Task: estimate the SCAN+rVV10 result for CaFe2Si2 (I4/mmm) (uniaxially strained by +1% along [100]).
Answer: mean atomic volume 15.3 Å3/atom

Q: What does PET-MAD-S 1.6 (machine-learned potential) give for Ca2Zn2SeTe3 (Cm)?
A: The mean atomic volume is 29.8 Å3/atom.

Experiment gives KInW2O8 (P-3c1) a volume of 17.56 Å³/atom (diffraction).
Q: What does DFT (PBEsol) give for KInW2O8 (potassium indium tungstate) (P-3m1)?
A: The mean atomic volume is 17.9 Å3/atom.

Q: What does DFT (PBEsol) give for Mg2AsP7 (P1)?
A: The mean atomic volume is 19.8 Å3/atom.

Task: estimate the optPBE-vdW result for Sn2Ge5Si (P3m1).
Answer: mean atomic volume 26.7 Å3/atom

Task: estimate the HSE03 result for Mn2CoSn (F-43m) (uniaxially strained by -1.2% along [111]).
Answer: mean atomic volume 15.2 Å3/atom

Task: estimate the SevenNet-l3i5 (machine-learned potential) result for Eu4SSe2Te (Cmmm).
Answer: mean atomic volume 29.5 Å3/atom

Task: estimate the HSE06 hybrid DFT result for CaSr3S4 (P4/mmm).
Answer: mean atomic volume 26.5 Å3/atom

Q: What does rSCAN give for VRhGe (F-43m)?
A: The mean atomic volume is 15.9 Å3/atom.

Q: What does r²SCAN+D3(BJ) give for CsKS (F-43m)?
A: The mean atomic volume is 39.2 Å3/atom.

Task: estimate the HSE06 hybrid DFT result for SnZrGe2O7 (C2).
Answer: mean atomic volume 13.8 Å3/atom

Q: What does HSE06 hybrid DFT give for SrLa2S2F4 (I4/mmm) (biaxially strained by -0.5% in the (001) plane)?
A: The mean atomic volume is 18.0 Å3/atom.

Q: What does DFT-LDA give for CaHgO2 (P63/mmc)?
A: The mean atomic volume is 16.3 Å3/atom.

Q: What does PET-OMat-S+D3(BJ) (machine-learned potential) give for PtSeSO8 (Cm) (biaxially strained by -1.6% in the (010) plane)?
A: The mean atomic volume is 14.0 Å3/atom.

Q: What does DFT (PBEsol) give for HfZrSi2O8 (I-4) (+1.2% biaxial strain in the (001) plane)?
A: The mean atomic volume is 9.9 Å3/atom.

Task: estimate the DFT-LDA result for Mg5CdPt4Au2 (I4/mmm) (under 15 GPa pressure).
Answer: mean atomic volume 14.4 Å3/atom

Task: estimate the ωB97X result for CuHg2AlSe4 (I-4).
Answer: mean atomic volume 25.6 Å3/atom

Task: estimate the MS-PBEl result for HfTiVN3 (P3m1).
Answer: mean atomic volume 10.0 Å3/atom

Measurements on Zn2P2O7 (C2/c) find a volume of 10.96 Å³/atom (diffraction).
Task: estimate the DFT (PBEsol) result for β-zinc pyrophosphate.
Answer: mean atomic volume 10.8 Å3/atom

Task: estimate the EAM (force field) result for Pt2Al3 (P-3m1).
Answer: mean atomic volume 16.4 Å3/atom

Task: estimate the PBEsol+U result for Ca4ZnSe5 (I-4m2).
Answer: mean atomic volume 31.6 Å3/atom

Q: What does r²SCAN+SOC give for Ca4PBiBr2 (P2/m)?
A: The mean atomic volume is 30.0 Å3/atom.

Task: estimate the DFT (PBEsol) result for Nb2AuC (R-3m).
Answer: mean atomic volume 14.7 Å3/atom

Task: estimate the GFN1-xTB (tight binding) result for Ga2Al2BP5 (R3m) (biaxially strained by +0.5% in the (10-10) plane).
Answer: mean atomic volume 20.1 Å3/atom